DFT results

r²SCAN predicts that the (10-10) surface of LaPdHg in P-62m (6.7 Å film) has a calculated band gap of 0.00 eV. r²SCAN predicts that tetragonal ordered SrCuSc0.25Al0.75N in I4mm, No. 107 has a formation energy of -0.58 eV/atom. LDA gives a neutral Se interstitial in W2Se3Te in Pmm2 (24-atom cell, from the pure elements) (remark: doubtful: it includes the strain energy of another functional's geometry) a formation energy of 2.05 eV. HSE06 predicts that Sc2Ag2C in R-3m (remark: doubtful: it includes the strain energy of another functional's geometry) has a formation energy of -0.37 eV/atom. r²SCAN predicts that monoclinic Cu2 Ge1 Se3 Te1 Zn1 in Cm, No. 8 has a calculated band gap of 0.00 eV. HSE06 gives the trigonal Ca1 Sn2 Te3(11-20) surface in P-3m1, No. 164 (6.7-Å-thick slab) a calculated smallest direct gap of 0.664 eV. r²SCAN gives a Zn_Bi center in hexagonal Bi2 O9 Si3 in P63/m, No. 176 (site fraction 1/4) (remark: doubtful: a missing or small moment may come from starting with too little spin, or none) a substitution energy of 2.70 eV. LDA gives cubic C1 Mn3 Sn1 in Pm-3m, No. 221 a density of states within about 0.4 eV of the Fermi level of 1.310 states/eV per atom, a spin polarisation near the Fermi level of -24.99 % and a largest spin moment on one atom of 2.568 μB. In the lab, it shows an ordered moment of 2.3 μB (cubic antiperovskite, for Mn, 6 K, neutron powder diffraction). r²SCAN predicts that a neutral Co_La center in tetragonal As4 Co3 La2 Pt1 in P-4m2, No. 115 (30-site supercell) has a density of states within about 0.4 eV of the Fermi level of 0.500 states/eV per atom, a spin polarisation near the Fermi level of -7.99 %, a net spin moment of the cell of 6.346 μB and a largest spin moment on one atom of 1.851 μB. PBEsol predicts that a (100)-oriented film of Ba1 In1 P1 (≈8-Å-thick layer with the outermost Ba substituted by Ca, indices in the ordered crystal's lattice basis) (remark: doubtful) has a work function of 3.95 eV. r²SCAN gives the cubic Co1 Ge1 Mn1 Ti1(1 1 0) surface in F-43m, No. 216 (4.1-Å-thick slab) (remark: doubtful: it includes the strain energy of another functional's geometry) a surface energy of 1.73 J/m2. DD-r2SCANH gives orthorhombic Ag1 C1 N1 S1 in Pnnm, No. 58 a calculated widest gap near the Fermi level of 4.685 eV and a calculated gap between filled and empty levels of 4.685 eV. Experiment gives Ag1 C1 N1 S1 (C2/c) a band gap of 3.4 eV (powder, nanostructure, diffuse reflectance). r2SCAN-L predicts that the orthorhombic Ge2 Pd1 Pt5 Si1(0 1 0) surface in Amm2, No. 38 (22.8-Å-thick slab) has a work function of 4.91 eV. r2SCAN+D3(BJ) gives the tetragonal Be1 Mg1 Se2(1 1 0) surface in I-42d, No. 122 (10.0-Å-thick slab) an electron affinity of 2.95 eV. HISS predicts that the tetragonal ordered Cd0.5Hg0.5S(1 0 0) surface in P-4m2, No. 115 (6.2-Å-thick slab) has a calculated band gap of 2.48 eV. r²SCAN predicts that a Se_I center (2-fold site) in tetragonal Ca1 Cs2 I4 in I4/mmm, No. 139 (site fraction 1/20) has a net spin moment of the cell of 1 μB and a largest spin moment on one atom of 0.685 μB. optB88-vdW gives CrMo2Co5 in Cmmm a magnetic moment of 0.15 μB/atom. PBEsol predicts that Mn substituting for W in hP12-WB2 in P63/mmc (1 in 16) has a substitution energy of 0.31 eV. PBEsol gives the monoclinic S1 Sc6 Se5(0 1 0) surface in C2/m, No. 12 (17.1-Å-thick slab) a density of states within about 0.2 eV of the Fermi level of 0.346 states/eV per atom. DD-r2SCANH predicts that orthorhombic ordered Cs0.5K0.5S in Imm2, No. 44 has a calculated band gap of 4.20 eV. optB88-vdW predicts that the tetragonal As1 Ba1 Sc1(1 0 1) surface in P4/nmm, No. 129 (4.0-Å-thick slab) has a density of states within about 0.2 eV of the Fermi level of 1.612 states/eV per atom. r²SCAN predicts that a neutral V_Y center in cubic Ni6 Sn1 Y12 in Im-3, No. 204 (38-site supercell) has a density of states within about 0.4 eV of the Fermi level of 0.813 states/eV per atom. PBEsol predicts that a neutral Mg_i center in rhombohedral ordered Mg0.5Cd0.5In2O4 in R3m, No. 160 (28-atom cell, μi = μi(pure element)) has a formation energy of -0.19 eV. vdW-DF3-opt1 predicts that rhombohedral As1 Be1 Cs4 P1 in R3m, No. 160 has an electron effective mass of 0.31 m_e.